Calculated properties

CdZnC2O6 [R-3]
functional: DFT (PBE)
cell volume per atom: 10.9 A^3/atom

SiRuGe [P4/nmm]
functional: DFT (r2SCAN)
C33: 360.8 GPa
C44: 73.15 GPa
Drude ħω_p (rms average over x, y and z): 3.480 eV
in-plane Drude plasma frequency: 3.118 eV
bare c-axis plasma frequency ω_p,c: 4.110 eV
ρ_0λ averaged over transport directions: 24.71 10⁻¹⁶ Ω m²

CsCl (cesium chloride) [Fm-3m], constrained to the RbCl lattice
functional: DFT (PBEsol)
nearest-neighbor distance averaged over all atoms: 3.272 Å
Cs-site bond length averaged over the 6 nearest neighbours: 3.272 Å

ordered Sn0.5Ge0.5 [P-3m1]
functional: WC
D(E) averaged from about 0.2 eV below to about 0.2 eV above E_F: 0.226 states/eV per atom
average band velocity magnitude at E_F: 4.390 10⁵ m/s

ZnSe (zinc selenide), under 2 GPa
functional: PET-OMAD-S (machine-learned potential)
remark: without LO-TO splitting
top zone-centre optical mode: 219 cm-1
experimental value: ZnSe (zincblende, F-43m) at ambient pressure: highest zone-centre phonon = 207 cm⁻¹ (Raman scattering)

MgGeN2 (magnesium germanium nitride) [P3m1]
functional: DFT (LDA)
polycrystalline shear modulus in the Voigt-Reuss-Hill approximation: 70.81 GPa
modulus of elasticity (Hill average): 181.6 GPa
C11: 248.9 GPa
C12: 99.04 GPa
C13: 67.27 GPa

AlB2-type scandium diboride
functional: DFT (PBE)
D(E) averaged from about 0.2 eV below to about 0.2 eV above E_F: 0.311 states/eV per atom
average band velocity magnitude at E_F: 5.974 10⁵ m/s

CaI2 (calcium iodide) [Pnnm]
functional: PET-OMAD-S (machine-learned potential)
polycrystalline shear modulus in the Voigt-Reuss-Hill approximation: 7.19 GPa
modulus of elasticity (Hill average): 18.98 GPa
Poisson's ratio (Voigt–Reuss–Hill average): 0.320
isotropic aggregate V_P: 2.573 km s⁻¹
transverse wave speed c_T in a polycrystalline solid: 1.324 km s⁻¹
Debye temperature from elastic constants: 129.4 K

Ta2HfC3 [I4/mmm]
functional: DFT (r2SCAN)
product of resistivity and electron mean free path in the ab plane: 9.562 10⁻¹⁶ Ω m²
out-of-plane (c-axis) ρλ product: 8.655 10⁻¹⁶ Ω m²
Poisson's ratio (Voigt–Reuss–Hill average): 0.206
isotropic aggregate V_P: 6.613 km s⁻¹
transverse wave speed c_T in a polycrystalline solid: 4.023 km s⁻¹
Debye temperature from elastic constants: 586.1 K

IrRhCu2 [P3m1]
functional: DFT (PBEsol)
D(E) averaged from about 0.2 eV below to about 0.2 eV above E_F: 0.935 states/eV per atom
average band velocity magnitude at E_F: 3.676 10⁵ m/s
polycrystalline shear modulus in the Voigt-Reuss-Hill approximation: 104.4 GPa
modulus of elasticity (Hill average): 273.4 GPa
C11: 432.8 GPa
C12: 180.9 GPa

Al2GaP2As [P3m1], +2% isotropic strain within the (0001) plane
functional: PBE0
calculated lowest direct band-gap energy E_dir: 2.715 eV

ordered Cs0.75Na0.25I [Pm-3m]
functional: DFT (PBEsol)
density ρ: 3.720 g/cm^3
nearest-neighbor distance averaged over all atoms: 3.729 Å
unit-cell parameter a: 7.458 Å
average distance d_avg from Na to the 6 nearest atoms: 3.729 Å
average distance d_avg from Cs to the 6 nearest atoms: 3.729 Å

LuNi2Si2 [I4/mmm]
functional: DFT (LDA)
calculated energy gap: 0.00 eV

layered hexagonal MoMgN2, -2% isotropic strain within the (0001) plane
functional: DFT (PBEsol)
cell volume per atom: 9.2 A^3/atom
experimental value: unstrained MoMgN2 (P63/mmc): volume = 9.68 Å³/atom (298 K, diffraction)

ordered In0.5Al0.5N [R3m], +0.8% isotropic strain within the (0001) plane
functional: DFT (PBEsol)
reciprocal of the direction-averaged inverse hole effective mass: 0.327 m0
energy relative to the unstrained structure: 1.700 meV atom⁻¹
average in-plane normal stress (+ tensile, − compressive): 2.630 GPa

tetragonal germania, -0.5% isotropic strain within the (001) plane
functional: DFT (r2SCAN)
energy relative to the unstrained structure: 0.789 meV atom⁻¹
average in-plane normal stress (+ tensile, − compressive): -2.233 GPa

rock-salt CaTe [Fm-3m]
functional: DFT (LDA)
average electron effective mass: 0.30 m0

GaAs (gallium arsenide), +4.5% isotropic strain within the (001) plane
functional: DFT (PBEsol)
cell volume per atom: 23.7 A^3/atom
experimental value: unstrained GaAs (F-43m): volume = 22.59 Å³/atom (diffraction)

2H-zinc sulphide, +1% isotropic strain within the (0001) plane
functional: DFT (PBEsol)
transverse wave speed c_T in a polycrystalline solid: 2.847 km s⁻¹
Debye temperature from elastic constants: 352.3 K
experimental value: unstrained ZnS (F-43m): transverse speed of sound = 2.776 km/s (295 K, Voigt-Reuss-Hill average of measured elastic constants); unstrained ZnS (phase not stated): Debye temperature = 336 K (from elastic constants extrapolated to 0 K)

VMoC [P3m1]
functional: DFT (PBEsol)
D(E) averaged from about 0.2 eV below to about 0.2 eV above E_F: 0.473 states/eV per atom
average band velocity magnitude at E_F: 4.713 10⁵ m/s
polycrystalline shear modulus in the Voigt-Reuss-Hill approximation: 156.0 GPa
modulus of elasticity (Hill average): 390.4 GPa
C11: 516.2 GPa
C12: 120.1 GPa

β-lithium aluminide, uniaxially strained by -2% along [110]
functional: PET-OMat-S (machine-learned potential)
cell volume per atom: 15.8 A^3/atom

SiO2 (silica) [Cc], under 9 GPa
functional: Vashishta (force field)
cell volume per atom: 11.4 A^3/atom
experimental value: SiO2 (Cc) at ambient pressure: volume = 14.74 Å³/atom (diffraction)

half-Heusler NiTiSb
functional: DFT (LDA)
cell volume per atom: 16.3 A^3/atom
experimental value: volume = 16.87 Å³/atom (diffraction)

WC-type niobium nitride
functional: DFT (PBEsol)
cell volume per atom: 10.7 A^3/atom
experimental value: volume = 10.44 Å³/atom (diffraction)